{"formula": "InNb5", "sg": "P4/mmm", "case": "+3.6% equibiaxial strain in (001)", "xc": "HSE06 hybrid DFT", "remark": "without LO-TO splitting", "highest phonon wavenumber at q = 0 (without LO–TO splitting) [1/cm]": 227}
{"formula": "MoTiW2Te8", "sg": "P-6m2", "case": "-1.5% [11-20] uniaxial strain", "xc": "rVV10", "remark": "without LO-TO splitting", "highest phonon wavenumber at q = 0 (without LO–TO splitting) [1/cm]": 267}
{"formula": "VZrHfN2", "sg": "R3m", "xc": "PET-OMAD-S (machine-learned potential)", "remark": "without LO-TO splitting", "highest phonon wavenumber at q = 0 (without LO–TO splitting) [1/cm]": 543}
{"formula": "Zn4Cd2S3Se3", "sg": "P3m1", "case": "ε_biax = +1% in the (10-10) plane, all other strains zero", "xc": "HSE06 hybrid DFT", "remark": "without LO-TO splitting", "highest phonon wavenumber at q = 0 (without LO–TO splitting) [1/cm]": 316}
{"formula": "Ga3InTe3Se", "sg": "P3m1", "case": "-0.75% equibiaxial strain in (0001)", "xc": "PET-OMat-S+D3(BJ) (machine-learned potential)", "remark": "without LO-TO splitting", "highest phonon wavenumber at q = 0 (without LO–TO splitting) [1/cm]": 280}
{"formula": "CuNiZr4", "sg": "I422", "xc": "MACE-MPA-0 (machine-learned potential)", "remark": "without LO-TO splitting", "highest phonon wavenumber at q = 0 (without LO–TO splitting) [1/cm]": 187}
{"formula": "S", "sg": "P3221", "case": "-0.75% [0001] uniaxial strain", "xc": "PET-OMat-S+D3(BJ) (machine-learned potential)", "remark": "doubtful: it relaxed to a cell whose proportions differ from the given one's by over 8%; without LO-TO splitting", "highest phonon wavenumber at q = 0 (without LO–TO splitting) [1/cm]": 496, "lab value": "unstrained S (Fddd): highest zone-centre phonon 477 cm⁻¹ (the highest of the modes with A_g symmetry, below 20 K, by vibrational spectroscopy)"}
{"formula": "Zn3Mg2S4Se", "sg": "I-4m2", "xc": "r2SCAN+D4", "remark": "without LO-TO splitting", "highest phonon wavenumber at q = 0 (without LO–TO splitting) [1/cm]": 406}
{"formula": "CdLi2SiSe4", "sg": "I-4", "case": "-2.4% [100] uniaxial strain", "xc": "PET-OMat-S (machine-learned potential)", "remark": "without LO-TO splitting", "highest phonon wavenumber at q = 0 (without LO–TO splitting) [1/cm]": 400}
{"formula": "Ag5YBa2S6", "sg": "C2/m", "case": "-0.5% equibiaxial strain in (010)", "xc": "GGA-PBEsol", "remark": "without LO-TO splitting", "highest phonon wavenumber at q = 0 (without LO–TO splitting) [1/cm]": 332}
{"formula": "Zn3HgS3Te", "sg": "P3m1", "xc": "r2SCAN meta-GGA", "remark": "without LO-TO splitting", "highest phonon wavenumber at q = 0 (without LO–TO splitting) [1/cm]": 329}
{"formula": "Al2SeSBr2", "sg": "P-1", "case": "in the Al2SeSCl2 lattice", "xc": "r2SCAN+D3(BJ)", "remark": "without LO-TO splitting", "highest phonon wavenumber at q = 0 (without LO–TO splitting) [1/cm]": 504}
{"formula": "V2ZnO6", "sg": "Amm2", "case": "+1% equibiaxial strain in (001)", "xc": "GGA-PBEsol", "remark": "without LO-TO splitting", "highest phonon wavenumber at q = 0 (without LO–TO splitting) [1/cm]": 1064, "lab value": "unstrained V2ZnO6 (C2/m): highest zone-centre phonon 914 cm⁻¹ (powder, Raman)"}
{"formula": "NbGe2", "sg": "I4/mmm", "case": "in the WGe2 lattice", "xc": "DFT-LDA", "remark": "without LO-TO splitting", "highest phonon wavenumber at q = 0 (without LO–TO splitting) [1/cm]": 251}
{"formula": "AuYSrSTe2", "sg": "Cmcm", "xc": "PET-OMAD-S+D3(BJ) (machine-learned potential)", "remark": "without LO-TO splitting", "highest phonon wavenumber at q = 0 (without LO–TO splitting) [1/cm]": 251}
{"formula": "Mn2PdGe", "sg": "P4/mmm", "xc": "r2SCAN meta-GGA", "remark": "without LO-TO splitting", "highest phonon wavenumber at q = 0 (without LO–TO splitting) [1/cm]": 233}
{"formula": "LaNi3Cu2", "sg": "P6/mmm", "case": "-2.4% biaxial strain in the (0001) plane", "xc": "r2SCAN meta-GGA", "remark": "without LO-TO splitting", "highest phonon wavenumber at q = 0 (without LO–TO splitting) [1/cm]": 291}
{"formula": "AuPdHf2", "sg": "Fm-3m", "xc": "PET-OMat-S (machine-learned potential)", "remark": "without LO-TO splitting", "highest phonon wavenumber at q = 0 (without LO–TO splitting) [1/cm]": 115}
{"formula": "Ti5Si", "sg": "R32", "xc": "HSE06 hybrid DFT", "remark": "without LO-TO splitting", "highest phonon wavenumber at q = 0 (without LO–TO splitting) [1/cm]": 396}
{"formula": "Hg4SSe3", "sg": "P-4m2", "xc": "GGA-PBEsol", "remark": "without LO-TO splitting", "highest phonon wavenumber at q = 0 (without LO–TO splitting) [1/cm]": 230}
{"formula": "AlAgSe2", "sg": "P3m1", "case": "-0.75% [1-100] uniaxial strain", "xc": "HSE06 hybrid DFT", "remark": "without LO-TO splitting", "highest phonon wavenumber at q = 0 (without LO–TO splitting) [1/cm]": 370}
{"formula": "Zn2SeTe", "sg": "P3m1", "xc": "PET-MAD-S 1.6+D3(BJ) (machine-learned potential)", "remark": "without LO-TO splitting", "highest phonon wavenumber at q = 0 (without LO–TO splitting) [1/cm]": 239}
{"formula": "δ-AuSn", "sg": "P63/mmc", "xc": "PET-MAD-S 1.6 (machine-learned potential)", "remark": "without LO-TO splitting", "highest phonon wavenumber at q = 0 (without LO–TO splitting) [1/cm]": 160}
{"formula": "Mo3V5", "sg": "P4/mmm", "xc": "HSE06 hybrid DFT", "remark": "without LO-TO splitting", "highest phonon wavenumber at q = 0 (without LO–TO splitting) [1/cm]": 318}
{"formula": "Bi3AuO6", "sg": "P2/m", "xc": "HSE06 hybrid DFT", "remark": "without LO-TO splitting", "highest phonon wavenumber at q = 0 (without LO–TO splitting) [1/cm]": 628}
{"formula": "Al3Ga4P3Sb4", "sg": "R3m", "xc": "GGA-PBEsol", "remark": "without LO-TO splitting", "highest phonon wavenumber at q = 0 (without LO–TO splitting) [1/cm]": 423}
{"formula": "Cd3Mg2S3Te2", "sg": "R3m", "case": "+0.8% [11-20] uniaxial strain", "xc": "r2SCAN meta-GGA", "remark": "without LO-TO splitting", "highest phonon wavenumber at q = 0 (without LO–TO splitting) [1/cm]": 367}
{"formula": "CuNiZrSi2", "sg": "I-4m2", "xc": "GGA-PBEsol", "remark": "without LO-TO splitting", "highest phonon wavenumber at q = 0 (without LO–TO splitting) [1/cm]": 513}
{"formula": "MgTiO3", "sg": "Cmcm", "xc": "MACE-MPA-0 (machine-learned potential)", "remark": "without LO-TO splitting", "highest phonon wavenumber at q = 0 (without LO–TO splitting) [1/cm]": 704, "lab value": "MgTiO3 (R-3): highest zone-centre phonon 714 cm⁻¹ (powder, 293 K, Raman spectroscopy)"}
{"formula": "ZrWTi2Si4", "sg": "Pm", "xc": "GGA-PBEsol", "remark": "without LO-TO splitting", "highest phonon wavenumber at q = 0 (without LO–TO splitting) [1/cm]": 452}
{"formula": "Ti3S2Se3Te", "sg": "P3m1", "case": "+5.4% shear strain between [11-20] and [1-100]", "xc": "rVV10", "remark": "without LO-TO splitting", "highest phonon wavenumber at q = 0 (without LO–TO splitting) [1/cm]": 334}
{"formula": "Ni3S", "sg": "Cmcm", "xc": "r2SCAN meta-GGA", "remark": "without LO-TO splitting", "highest phonon wavenumber at q = 0 (without LO–TO splitting) [1/cm]": 431}